r2SCAN predicts that ordered Hg0.5Cd0.5Se0.5S0.5 in Cc has a calculated density of 6.43 g/cm3, an energy relative to competing phases of 33 meV per atom and a cohesive energy of the solid of 2.26 eV per atom.
r2SCAN predicts that C15 ZrMo2 in Fd-3m has a cell volume per atom of 18.3 Å^3/atom. In experiments on it, the volume is 18.15 Å³/atom (diffraction).
r2SCAN predicts that LaNbSi in P4/nmm (no spin) has a calculated density of 6.19 g/cm3, a cohesive energy of the solid of 5.60 eV per atom and an electronic DOS g(E_F) of 0.662 per eV per atom.
r2SCAN predicts that a (010) slab of Hf3S4 in Cmmm (remark: perhaps lowered by a distortion) has a surface energy γ of 0.61 J/m².
r2SCAN+rVV10 gives half-Heusler ScPdSb a calculated density of 7.19 g/cm3, an energy relative to competing phases of -187 meV per atom and a cohesive energy of the solid of 4.96 eV per atom.
r2SCAN gives a (100) slab of half-Heusler ScNiSb in F-43m (no spin) a surface energy γ of 1.55 J/m².
r2SCAN gives Ti4WBi2 in I4/mcm a shear modulus G of 47 GPa and a tensile modulus of 117 GPa.
r2SCAN gives the (11-22) surface of AlB2-type ScB2 in P6/mmm a surface energy γ of 2.72 J/m².
PBEsol predicts that the (210) surface of A15 Ti3Ir in Pm-3n has a vacuum work function of 4.03 eV.
r2SCAN predicts that Ca3Ag4Al7 in C2/m has a magnetic moment of 0.00 μ_B/atom.
r2SCAN+rVV10 predicts that AcAg2Bi2 in P4/nmm has a cell volume per atom of 28.0 Å^3/atom.
r2SCAN predicts that Sc2TiN3 in I4/mmm has a shear modulus G of 184 GPa and a tensile modulus of 437 GPa.
r2SCAN predicts that ScMn3Rh3P4 in P-6m2 has a cell volume per atom of 13.9 Å^3/atom.
HSE06 gives Sr2OTe in P4/nmm a computed smallest valence-to-conduction band separation at the same k-point of 1.97 eV.
r2SCAN+rVV10 gives a (201) slab of As4S3 in Pnma a surface energy γ of 0.19 J/m².
r2SCAN+U predicts that Cs4V2O7 in C2/m has a cell volume per atom of 21.8 Å^3/atom.
r2SCAN predicts that Ga2Zr5N3 in R-3m has a magnetic moment of 0.00 μ_B/atom.
r2SCAN predicts that Fe2CoAl in Immm has a cell volume per atom of 11.9 Å^3/atom.
r2SCAN gives a (110) slab of Hf7SiO16 in P1 a surface energy γ of 1.41 J/m².
r2SCAN gives VMn in Pm-3m a bulk elastic modulus of 91 GPa.
r2SCAN gives K2LiAlH6 in R-3m a cell volume per atom of 12.1 Å^3/atom.
diffusion Monte Carlo on cohesion (with LDA's fixed nodes, against r2SCAN) predicts that liberite (Li2BeSiO4) has a ΔE_coh (DMC − DFT) of -0.01 eV per atom.
r2SCAN predicts that Mg2Ti5C3 in R-3m has a magnetic moment of 0.00 μ_B/atom.
r2SCAN gives CeY4S7 in Cm a calculated density of 4.22 g/cm3, an energy relative to competing phases of 36 meV per atom, a cohesive energy of the solid of 5.80 eV per atom and an electronic DOS g(E_F) of 0.14 per eV per atom.
r2SCAN gives YS2 in P21/c a shear modulus G of 48 GPa and a tensile modulus of 120 GPa.
AFQMC on cohesion (with the RPA's size correction) gives Ag2CdBr4 in I-42m an AFQMC atomization energy per atom of 2.48 eV per atom and a ratio of the correlation contribution to the total cohesive energy of 37.9 %.
r2SCAN predicts that a (01-15) slab of Fe2Co2Al in R-3m has a vacuum work function of 4.75 eV.
a learned potential, harmonic, on a structure that the potential relaxed and DFT didn't gives Cs2Ca3I8 in C2/m a frequency of the softest zone-centre optic mode with a machine-learning interatomic potential (negative when imaginary) of 25 cm^-1, a highest Γ-point phonon frequency without LO-TO splitting (machine-learning potential) of 208 cm^-1, a minimum phonon frequency over cell-doubling q-points with a machine-learned interatomic potential (negative values denote imaginary frequencies) of 10 cm^-1, a largest imaginary phonon frequency from a machine-learning potential (given as negative, 0 if none) of 0 cm^-1, a highest phonon wavenumber calculated with a machine-learning force field of 225 cm^-1 and an average vibrational frequency calculated with a machine-learned force field of 86 cm^-1.
r2SCAN+rVV10 predicts that MnHf8Te6 in Pmmn has a magnetic moment of 0.00 μ_B/atom.
HSE06, on the structure from r2SCAN+U, of the electrons alone, at long wavelengths gives CoGa2O4 in Fd-3m an optical index n of 1.949 and a birefringence Δn of 0.000. Experimentally, it has a refractive index of 2.212 (spinel, single crystal, at 300 nm, ellipsometry).
r2SCAN predicts that the (001) surface of Nd2PdAu2 in C2/m has a surface energy γ of 1.04 J/m².
r2SCAN predicts that B2 MgPd has a cell volume per atom of 15.7 Å^3/atom. When it is measured, the volume is 15.19 Å³/atom (diffraction).